Al3Y2Sc3N8 in No. 8
functional: r2SCAN
theoretical energy gap: 1.28 eV

ordered Ge1.5Si1.5N4 in No. 166
functional: PET-MAD-S 1.6+D3(BJ) (machine-learned potential)
softest optical mode frequency at q = 0 (negative if unstable): 231.3 cm-1

BiNaO2 in No. 194
functional: WC
theoretical energy gap: 0.32 eV

AlInS3 in No. 8, -2% strain applied along the [010] axis
functional: PBE+D3(BJ)
volume: 20.4 Å³/atom

Ga3AlCdMgO8 in No. 160
functional: SevenNet-l3i5 (machine-learned potential)
E_form: -2.07 eV/atom

ordered MoSe1.25S0.75 in No. 8
functional: GFN1-xTB (tight binding)
harmonic mean of the directional hole effective masses: 1.269 m_0

ZrSi2O6 in No. 21, +2% strain applied along the [100] axis
functional: PBE
elastic strain energy: 2.020 meV/atom
axial stress under uniaxial loading (tensile positive): 1.983 GPa

GeSe in P63/mmc
functional: rev-vdW-DF2
volume: 22.9 Å³/atom
observed: GeSe (Pnma): volume 22.91 Å³/atom (diffraction)